Computed values

* scrutinyite-type O2Sn, Li replacing Sn (LiSn), 1 in 16: HLE16 (remark: doubtful) calculated maximum gap around the Fermi energy 0.849 eV [experiment: O2Sn (Pbcn): band gap = 3.74 eV (film, optical transmission)]
* rhombohedral GeSi11 (space group R3), In replacing Ge (InGe), 1 in 4: PET-OMat-S (machine-learned potential) substitution energy 1.12 eV
* tetragonal FrK2NbO4 (space group I-42m): r²SCAN atomic volume 22.0 Å³ per atom
* L12 Pt3Sn (space group Pm-3m), Cu replacing Sn (CuSn), 1 in 8: r²SCAN near-Fermi-level density of states (DOS, window half-width ≈ 0.4 eV) 0.487 states/eV per atom
* tetragonal GaMg3Pd12 (space group P4/mmm): vdW-DF-cx near-Fermi-level density of states (DOS, window half-width ≈ 0.4 eV) 0.805 states/eV per atom
* TaTi5C4Si2 (space group P-3m1), neutral Ta vacancy, 48-atom cell: r2SCAN+SOC near-Fermi-level density of states (DOS, window half-width ≈ 0.4 eV) 0.296 states/eV per atom
* tetragonal ThZn4 (space group I4/mmm), (100)-oriented surface, 4.2 Å film: HSEsol (remark: doubtful: it includes the strain energy of another functional's geometry) surface energy per unit area 1.42 J/m2
* hexagonal BiNSr3 (space group P6_3/mmc), (11-20)-oriented surface, 14.5 Å film: N12 (remark: doubtful: it includes the strain energy of another functional's geometry) surface energy per unit area 0.62 J/m2